When Hf2IrAl5 (C2/m, No. 12) is calculated with v2-sregTM, the D(E) averaged from about 0.2 eV below to about 0.2 eV above EF is 0.434 states/eV per atom. When Cr2B3 (Cmcm, No. 63) (uniaxial strain ε = -1% along [010]) is calculated with r²SCAN, the maximum distance from B to its first-shell neighbors is 1.759 Å and the average strain perpendicular to the loading direction is 0.241 %. When FeNi (R-3m) is calculated with LDA (remark: doubtful: it includes the strain energy of another functional's geometry), the ΔE relative to the CsCl-type structure is -115.3 meV/atom. When PbBi2S4 (R-3m) is calculated with r²SCAN+rVV10, the volume is 26.2 Å^3/atom. As measured, PbBi2S4 (Pnma) has a volume of 25.03 Å³/atom (diffraction). When MgZn4S2Se3 (R3m, No. 160) is calculated with r²SCAN, the volume is 22.0 Å^3/atom. When Pd2GeS6 (C2/m) is calculated with r²SCAN+D3(BJ), the ρ_calc is 4.579 g/cm^3, the average nearest-neighbour interatomic distance is 2.376 Å, the lattice constant a is 14.76 Å, the length of lattice vector b is 3.463 Å, the length of lattice vector c is 6.941 Å and the cell angle beta (conventional cell) is 102.4 deg. We ran vdW-DF-cx on WFeIr6 (P4/mmm, No. 123) (remark: doubtful: it includes the strain energy of another functional's geometry) and found that its ΔEf is -0.22 eV atom⁻¹. We ran TM on Pd4AuIn (C2/m, No. 12) (remark: doubtful: it includes the strain energy of another functional's geometry) and found that its ΔEf is -0.34 eV atom⁻¹. When Ge3S2Te4 (P3m1, No. 156) (+1% (0001) biaxial strain) is calculated with r²SCAN+rVV10, the volume is 25.7 Å^3/atom. When CdZn4SSe4 (I-4m2, No. 119) is calculated with PBEsol, the lowest q = 0 optical phonon frequency ν_opt (minus sign if imaginary) is 38.21 cm^-1. When H5PCl2 (Imm2, No. 44) is calculated with vdW-DF2, the volume is 19.1 Å^3/atom. When Y2MnPt3Si4 (P-4m2, No. 115) is calculated with r²SCAN, the volume is 16.7 Å^3/atom. When C24H12Cl6 (P-1, No. 2) is calculated with DD-RSH-CAM, the computed minimum direct band gap is 3.164 eV. When MgHf2Pt4Zn (R-3m) is calculated with HSE06, the ΔEf is -1.05 eV atom⁻¹. When ZrPtS3Se (Pm, No. 6) is calculated with PBEsol, the computed minimum direct band gap is 0.794 eV. We ran AK13 on Cu2CdGeS2Te2 (P1, No. 1) and found that its computed bandgap is 0.28 eV.